Simulation summary

orthorhombic cadmium metasilicate (CdSiO₃) [Ibam, No. 72], on the lattice of ZnSiO3; r²SCAN; average distance from each atom to its closest neighbor: 1.728 Å; mean bond length between the Cd site and its 4 nearest neighbours: 2.158 Å
Y3Ru2Ga [P4/mmm]; PBEsol; c33: 134.0 GPa; c44: 42.64 GPa; unscreened plasma energy averaged over polarisation directions: 5.183 eV; in-plane Drude plasma frequency: 5.661 eV; free-carrier plasma energy in the c direction: 4.063 eV; (ρλ)_avg over directions: 11.53 10⁻¹⁶ Ω m²
tetragonal Co₄NiPd₃Si₄ [I4̄2m, No. 121], on the lattice of Pt4NiPd3Si4; LDA; density of states within about 0.4 eV of the Fermi energy: 1.088 states/eV per atom; spin polarization P close to the Fermi level: -40.72 %; max. atomic spin moment ms: 0.520 Bohr magnetons
Pt2Mo-type VNi₂, +0.8% biaxial strain in the (010) plane; PBEsol; lowest ω_opt(Γ) (< 0 if imaginary): 193.8 cm-1
tetragonal MnCo₂Sn [P4/mmm, No. 123]; SCAN+rVV10; net magnetic moment μ: 1.32 Bohr magnetons per atom [observed: MnCo2Sn (Fm-3m): saturation moment per atom = 1.27 μB (saturation magnetisation)]
rhombohedral AuCrS₂ [R3̄m, No. 166], +2% biaxial strain in the (10-10) plane; r2SCAN50; atomic volume: 19.8 Å³ per atom [observed: unstrained AuCrS2 (R3m): volume = 18.78 Å³/atom (diffraction)]
Pt2NiAl [P4/mmm]; MACE-MPA-0 (machine-learned potential); atomic volume: 13.9 Å³ per atom
rhombohedral ordered NaMg₀.₅Hg₀.₅F₃ [R3, No. 146]; LDA; bulk modulus: 69 GPa
monoclinic ordered Cd₀.₇₅Zn₀.₂₅Se₀.₇₅Te₀.₂₅ [Cm, No. 8], +1.5% uniaxial strain along [100], other dimensions held; HSE06; lowest ω_opt(Γ) (< 0 if imaginary): 34.65 cm-1
TaAg2Cu3 [P4mm]; PBEsol; bulk modulus: 156 GPa
tetragonal RbLi₂VO₄ [I4̄2m, No. 121]; BLYP; theoretical minimum direct energy gap: 3.686 eV
C40 tantalum digermanide, at 10 GPa; r2SCAN+SOC; density of states within about 0.2 eV of the Fermi energy: 0.338 states/eV per atom
cubic Hf3N4 [I-43d]; HSE06; theoretical minimum direct energy gap: 1.926 eV [observed: band gap = 1.8 eV (at an unstated temperature, by x-ray absorption and emission)]
tetragonal strontium hafnate [I4/mcm, No. 140], +3% biaxial strain in the (100) plane; mTASK; theoretical minimum direct energy gap: 5.370 eV [observed: SrHfO3 (Pnma): band gap = 6.1 eV (film, spectroscopic ellipsometry)]
rhombohedral TiSnPtS₆ [R3, No. 146], +2.4% biaxial strain in the (0001) plane; r2SCAN+D3(BJ) (remark: doubtful: the cells may differ in a second way, such as a distortion that only some of them made, so their differences needn't come from the stated change; without LO-TO splitting); highest-frequency Γ mode without LO–TO splitting: 323 cm-1
tetragonal TiV₂ [I4/mmm, No. 139]; N12; atomic volume: 14.1 Å³ per atom